trigonal BaSi2 (space group P-3m1) (+2.4% uniaxial strain along [0001], other dimensions held) was studied in r²SCAN (remark: without LO-TO splitting), where its highest-frequency Γ mode without LO–TO splitting equals 396 1/cm. When BaSi2 (orthorhombic, Pnma) is measured, the highest zone-centre phonon is 486 cm⁻¹ (film, Raman microscopy). Within PBEsol on HSE06 bands+SOC, Ge2Si (space group P-3m1) (+1.5% biaxial strain in the (0001) plane) is found to have an electron mobility perpendicular to the strained plane at 300 K of 240.8 cm2/V·s. Within N12, AlAuS$_{2}$ (space group P2/c) is found to have a heat of formation of -0.59 eV atom⁻¹. La$_{2}$Mg (space group Cmcm) was studied in rev-vdW-DF2, where its heat of formation equals -0.07 eV atom⁻¹. Within Stillinger-Weber (force field), Cd$_{3}$Hg$_{2}$S$_{2}$Te$_{3}$ (space group R3m) is found to have a mean atomic volume of 30.0 Å³/atom. Within r2SCAN+D4, Ga$_{2}$MgO$_{4}$ (space group Cmcm) is found to have a static ε$_{r}$ of 26.4. In experiments on Ga2MgO4 (alloy, Fd-3m), the static permittivity is 9.4 (microwave Hakki-Coleman resonator). Ca$_{3}$SSe$_{2}$ (space group P-3m1) was studied in HSE06, where its theoretical smallest valence-to-conduction band gap at the same k-point equals 4.003 eV. Within HISS, Cd2HgMgTe4 (space group Pmm2) is found to have a lowest optical phonon frequency at Γ (imaginary shown as negative) of 29.59 1/cm. Cs$_{2}$O$_{3}$Sn$_{2}$ (space group R-3m) was studied in LDA, where its lowest optical phonon frequency at Γ (imaginary shown as negative) equals 41.64 1/cm. PS$_{2}$SeTeTl (space group P1) was studied in HSE06, where its theoretical E$_{gap}$ equals 1.53 eV. BeS$_{5}$Zn$_{4}$ (space group I-4m2) was studied in PBEsol, where its bulk modulus B equals 82 GPa. α-PbO2-type GeO$_{2}$ (space group Pbcn) was studied in LDA, where its mean atomic volume equals 9.1 Å³/atom. In the lab, GeO2 (P42/mnm) shows a volume of 9.26 Å³/atom (diffraction). BaCl$_{4}$Sr (space group R-3m) was studied in r2SCAN+D3(BJ)-ATM, where its heat of formation equals -2.96 eV atom⁻¹. Within MACE-MPA-0 (machine-learned potential), AlAuTi (space group P-6m2) is found to have a bulk modulus B of 125 GPa. B$_{2}$CS (space group I-42d) was studied in HSE06, where its theoretical smallest valence-to-conduction band gap at the same k-point equals 2.237 eV. Within MACE-MPA-0 (machine-learned potential), Be2CdZnSe4 (space group P3m1) is found to have a lowest optical phonon frequency at Γ (imaginary shown as negative) of 33.30 1/cm.